{"formula": "Na2PtS2", "sg": "Immm", "case": "(010) surface, 9.9 Å film", "xc": "GAM", "remark": "doubtful: the gap is so narrow that the bands may be crossed or inverted", "computed band gap [eV]": 0.04}
{"formula": "InGaP2", "sg": "Pmc21", "case": "(110) surface, slab thickness = 10.3 Å", "xc": "r²SCAN", "computed band gap [eV]": 1.66, "experiment": "bulk Ga0.5In0.5P (alloy, F-43m): band gap = 1.9 eV (298 K, direct, random alloy (disordered Ga/In))"}
{"formula": "CuInSn", "case": "slab model of the (101) surface, approx. thickness: 11 Å, orientation: {111} (parent cubic basis)", "xc": "HSE06", "computed band gap [eV]": 0.00}
{"formula": "YScCu2O4", "sg": "C2/m", "xc": "HSE06", "computed band gap [eV]": 3.78}
{"formula": "Mo2S2SeTe", "sg": "C2/m", "case": "sheet, 3 layers", "xc": "optB86b-vdW", "computed band gap [eV]": 0.84}
{"formula": "GaP", "sg": "R-3m", "xc": "WC", "computed band gap [eV]": 0.69, "experiment": "GaP (cubic, F-43m): band gap = 2.26 eV (300 K)"}
{"formula": "Ta4TiPt3", "sg": "Cmmm", "xc": "HSE06", "computed band gap [eV]": 0.00}
{"formula": "FeSi2", "case": "slab model of the (110) surface, t ≈ 8 Å, outermost Fe atoms replaced with Co", "xc": "WC", "computed band gap [eV]": 0.00}
{"formula": "LiIn2BiS2", "sg": "I-4m2", "xc": "optB88-vdW", "computed band gap [eV]": 0.00}
{"formula": "Au3GeSb", "sg": "P-1", "case": "(010) surface, 12.4 Å film", "xc": "HSEsol", "computed band gap [eV]": 0.00}
{"formula": "FePt3Ni4", "sg": "Immm", "case": "(010) surface, 3.7 Å film", "xc": "GGA-PBEsol", "computed band gap [eV]": 0.00}
{"formula": "YPt4Ge", "case": "slab model of the (001) surface, ~14 Å thick, indexed on the ordered crystal's axes, outermost Y replaced by Sc", "xc": "MVS", "computed band gap [eV]": 0.00}
{"formula": "AgCuAl", "sg": "P21/m", "case": "(001) surface, slab thickness = 8.2 Å", "xc": "GGA-PBEsol", "computed band gap [eV]": 0.00}
{"formula": "TaNb3Ir8", "sg": "P1", "xc": "LDA", "computed band gap [eV]": 0.00}
{"formula": "Sc2AuAl3", "sg": "P63/mmc", "case": "(10-10) surface, slab thickness = 9.3 Å", "xc": "HSE06", "computed band gap [eV]": 0.00}
{"formula": "HfNbSn", "sg": "I4/mmm", "case": "(100) surface, 8.0 Å film", "xc": "HSE06", "computed band gap [eV]": 0.00}
{"formula": "CsMo3Te3", "case": "slab model of the (10-10) surface, t ≈ 9 Å, outermost Cs atoms replaced with K", "xc": "HISS", "computed band gap [eV]": 0.00}
{"formula": "FeRhS4", "sg": "P21/c", "xc": "r2SCAN+rVV10", "computed band gap [eV]": 0.00}
{"formula": "InGaN2", "case": "slab model of the (100) surface, film thickness ca. 8 Å, Miller–Bravais indices {11-20} in the underlying hexagonal lattice", "xc": "HISS", "computed band gap [eV]": 2.34}
{"formula": "hcp Hf", "case": "(0001) surface, slab thickness = 15.0 Å", "xc": "LDA", "computed band gap [eV]": 0.00, "experiment": "bulk Hf (P63/mmc): band gap = 0 eV (a metal, no gap)"}
{"formula": "La3AuAl3Si2", "sg": "P-62m", "xc": "HISS", "computed band gap [eV]": 0.00}
{"formula": "LaScCu4", "sg": "P6/mmm", "xc": "BEEF-vdW", "computed band gap [eV]": 0.00}
{"formula": "Zr2MoCu", "case": "(110) film, about 7 Å thick", "xc": "GGA-PBEsol", "computed band gap [eV]": 0.00}
{"formula": "SrRuAgP", "sg": "P4/nmm", "xc": "OFR2", "computed band gap [eV]": 0.00}